| Compound | Space group | System | measured | Method | Result |
|---|---|---|---|---|---|
| tetragonal AgCu | P4/mmm, #123 | -1.5% strain applied along the [001] axis | - | GGA-PBEsol | mean density of states in a window of roughly ±0.2 eV centred on EF 0.292 states/eV per atom; average vF 9.991 10⁵ m/s |
| tetragonal Ba2ZrTiO6 | P4/mmm, #123 | - | Ba2ZrTiO6 (alloy, Pm-3m): band gap = 3.3 eV (diffuse reflectance) | GGA-PBEsol | calculated Eg 2.27 eV |
| Co2AsBr | P3m1 | at 4 GPa | - | r²SCAN | DOS(EF) 0.377 states/eV per atom; average vF 2.998 10⁵ m/s; spin polarization around the Fermi energy -23.03 %; maximum local spin moment 1.835 μB |
| rhombohedral Ru3Co3Ni | R3m, #160 | -1.5% strain applied along the [0001] axis | - | MACE-MPA-0 (machine-learned potential) | atomic volume 12.4 Å3/atom |